First-principles data

* NbMo3 in Cmmm, #65: DFT-PBEsol V/N 15.8 Å3/atom
* rock-salt barium sulphide, (110)-plane biaxial strain: -2.4%: CHGNet 0.3.0 (machine-learned potential) V/N 32.6 Å3/atom; vs measured: unstrained BaS (Fm-3m): volume = 32.58 Å³/atom (diffraction)
* HgZnSe2 in P3m1: Stillinger-Weber (force field) V/N 25.3 Å3/atom
* TiNb3C4 in Pm-3m, #221: DFT-PBEsol compression modulus 311 GPa